[vdW-DF2] Ni3Ta in P21/m, #11: mean atomic volume = 13.2 Å^3/atom [experiment: Ni3Ta (Pmmn): volume = 12.34 Å³/atom (diffraction)]
[BEEF-vdW] YAG (Al5Y3O12) in Ia-3d, #230: mean atomic volume = 11.2 Å^3/atom [experiment: volume = 10.80 Å³/atom (293 K, diffraction)]
[rVV10] defect chalcopyrite In2CdTe4: mean atomic volume = 36.8 Å^3/atom [experiment: volume = 34.10 Å³/atom (diffraction)]
[vdW-DF-cx] B2 RhSc in Pm-3m, #221: mean atomic volume = 16.2 Å^3/atom [experiment: volume = 16.45 Å³/atom (diffraction)]
[r2SCAN meta-GGA] PbB4O7 in Pmn21, #31: mean atomic volume = 8.6 Å^3/atom [experiment: volume = 8.58 Å³/atom (293 K, diffraction)]
[PET-OMat (a learned potential that was trained on PBE), at its own relaxed structure and not DFT's] TeCl4 in C2/c: mean atomic volume = 38.1 Å^3/atom [experiment: volume = 30.23 Å³/atom (diffraction)]
[HSEsol] D022 TaAl3 in I4/mmm: mean atomic volume = 15.4 Å^3/atom [experiment: volume = 15.75 Å³/atom (293 K, diffraction)]
[r2SCAN+D4] TeI4 in I41/amd, #141: mean atomic volume = 43.4 Å^3/atom
[PET-OMat (a learned potential that was trained on PBE), at its own relaxed structure and not DFT's] HfAu in P4/nmm: mean atomic volume = 19.6 Å^3/atom
[optB88-vdW] beta-CdTeO3 in Pnma, #62: mean atomic volume = 15.2 Å^3/atom [experiment: volume = 14.95 Å³/atom (293 K, diffraction)]
[OFR2] chalcopyrite SnCdP2 in I-42d, #122: mean atomic volume = 25.2 Å^3/atom
[HSE06 hybrid DFT] AlB2-type MnB2 in P6/mmm: mean atomic volume = 8.3 Å^3/atom [experiment: volume = 7.93 Å³/atom (diffraction)]
[BEEF-vdW] OsGe2 in C2/m, #12: mean atomic volume = 16.2 Å^3/atom
[GGA-PBEsol] InMnNi2 in Fm-3m, #225: mean atomic volume = 13.2 Å^3/atom [experiment: volume = 14.01 Å³/atom (diffraction)]
[r2SCAN+D3] ZnTm in Pm-3m, #221: mean atomic volume = 20.8 Å^3/atom [experiment: volume = 21.70 Å³/atom (diffraction)]
[r2SCAN meta-GGA] rutile SnO2 in P42/mnm, #136: mean atomic volume = 12.1 Å^3/atom [experiment: volume = 11.91 Å³/atom (diffraction)]
[r2SCAN+U] almandine garnet Al2Fe3Si3O12: mean atomic volume = 9.6 Å^3/atom [experiment: volume = 9.54 Å³/atom (100 K, diffraction)]
[GGA-PBEsol] orthorhombic CrB: mean atomic volume = 8.1 Å^3/atom [experiment: volume = 8.55 Å³/atom (diffraction)]
[rVV10] SbAs in R3m: mean atomic volume = 28.0 Å^3/atom [experiment: SbAs (R-3m): volume = 25.35 Å³/atom (diffraction)]
[r2SCAN+D4] Sc5Pb3 in P63/mcm: mean atomic volume = 24.0 Å^3/atom [experiment: volume = 23.90 Å³/atom (diffraction)]
[optB88-vdW] La5Si3 in I4/mcm, #140: mean atomic volume = 27.8 Å^3/atom [experiment: volume = 28.05 Å³/atom (diffraction)]
[vdW-DF2] Ba2B6O13H4 in P21, #4: mean atomic volume = 10.5 Å^3/atom [experiment: volume = 9.86 Å³/atom (296 K, diffraction)]
[HSE06+D3] Ru2USi2 in I4/mmm, #139: mean atomic volume = 15.8 Å^3/atom [experiment: volume = 16.37 Å³/atom (diffraction)]
[r2SCAN+D4] InSmBa2Te5 in Cmc21, #36: mean atomic volume = 37.0 Å^3/atom [experiment: volume = 35.76 Å³/atom (153 K, diffraction)]